DFT results

compound & symmetry & functional & maximum on-site magnetic moment [Bohr magnetons] & μ0M [T] & E(lowest non-FM order) − E(FM) [meV per magnetic atom] & observed \\
\hline
Li₂CuW₂O₈ & P1̄ & r²SCAN & 0.69 & 0.00 & -2 & ordered moment 0.65 μB (for Cu, 1.5 K, neutron powder diffraction) \\